Computed values

## cubic diamond (C), (111) surface plane, H-terminated 4.1 Å slab
HSE06 results
electron affinity (EA): 0.94 eV

## Chevrel-phase InMo6Se8 (No. 148), Br_Se (3-fold site), sublattice concentration 1/16
GFN1-xTB (tight binding) results
near-Fermi-level density of states (DOS, window half-width ≈ 0.4 eV): 0.687 states/eV per atom

## CaZn2AsSb (P3m1), neutral Zn vacancy (4-fold site), 30-atom cell, from the pure elements
WC results
remark: doubtful: it includes the strain energy of another functional's geometry
E_form: 0.70 eV

## rock-salt BiSc, (001) surface plane, 12.0-Å-thick slab
PBEsol results
work function Φ: 4.24 eV

## orthorhombic Ni3Ta, (001) surface plane, 13.5-Å-thick slab
EAM (force field) results
surface energy per unit area: 2.72 J/m2

## Ni2Pd2PtFe (No. 5), (100) surface plane, 4.3-Å-thick slab
PBE results
near-Fermi-level density of states (DOS, window half-width ≈ 0.2 eV): 1.117 states/eV per atom
spin polarisation of the electronic states near the Fermi level: -60.69 %
largest single-site spin moment (m_max): 3.161 μB

## AlLa2ScO6 (No. 148)
LDA results
remark: doubtful
directionally averaged hole effective mass (harmonic mean): 1.011 m₀

## VTa4C5 (No. 166)
rSCAN results
near-Fermi-level density of states (DOS, window half-width ≈ 0.4 eV): 0.369 states/eV per atom

## WGeSi (No. 107), Sn_Ge, sublattice concentration 1/9
PBEsol results
cell parameter a: 3.271 Å
cell length c: 8.069 Å
average distance from the impurity site to the 10 nearest atoms: 2.731 Å
relative change in volume per atom: 1.778 %

## diamond cubic Si (No. 227)
GFN1-xTB (tight binding) results
bulk modulus B_0: 84 GPa
measured: bulk modulus = 99 GPa (experimental reference value)

## 1T-TiSe2 (P-3m1), sheet, 2 layers
PBE+D3(BJ) results
cleaving energy: 0.60 J/m2

## ordered In0.25Ga0.75As0.5Sb0.5 (No. 156)
PBE results
ΔE_f: -0.16 eV/atom

## ordered AlP0.5As0.5 (No. 160), (11-20) surface plane, 7.9-Å-thick slab
revPBE results
electron affinity (EA): 4.22 eV

## AlFe2Mn (No. 139), W_Mn, sublattice concentration 1/8
PBEsol results
cell parameter a: 3.974 Å
cell length c: 5.633 Å
average distance from the impurity site to the 8 nearest atoms: 2.459 Å
relative change in volume per atom: 1.548 %

## Mg3ZnCl8 (P1)
LAK results
m_e*: 0.45 m₀

## Ga3PAsSb (No. 8), (010) surface plane, 8.2-Å-thick slab
PBE results
mean nearest-neighbor separation: 2.437 Å
film thickness t from the outermost nuclear positions: 7.040 Å
minimum nearest-neighbour distance: 2.348 Å

## Th3Na (No. 221), (111) surface plane, 11.4-Å-thick slab
PBEsol results
work function Φ: 3.46 eV

## GeCrTe3 (No. 148)
LDA results
net magnetization: 0.60 μB/atom
measured: net moment = 0.6 μB/atom (roughly, at 2 K, by SQUID magnetometry, on a single crystal)

## CoReP (No. 62)
PET-OMat-S (machine-learned potential) results
volume per atom: 11.9 Å^3/atom

## SnSe2, two-dimensional structure
r2SCAN+D3(BJ)-ATM results
ionization potential: 6.33 eV

## FeSe (P4/nmm)
PBE results
remark: doubtful: it includes the strain energy of another functional's geometry
ΔE_f: -0.24 eV/atom
measured: formation enthalpy = -75.3 kJ/mol, or -0.39 eV/atom (298 K)

## Hg6S2Se3Te (No. 156), Cl_S (site 2 of 2), sublattice concentration 1/8
LDA results
cell parameter a: 4.302 Å
cell length c: 20.88 Å
average distance from the impurity site to the 4 nearest atoms: 2.846 Å
relative change in volume per atom: 1.104 %

## ordered PtGe0.5Si0.5 (No. 26)
PBEsol results
ΔE_f: -0.61 eV/atom

## TaTiGe2Si2 (No. 22), (110) surface plane, 4.2-Å-thick slab
PBEsol results
near-Fermi-level density of states (DOS, window half-width ≈ 0.2 eV): 0.451 states/eV per atom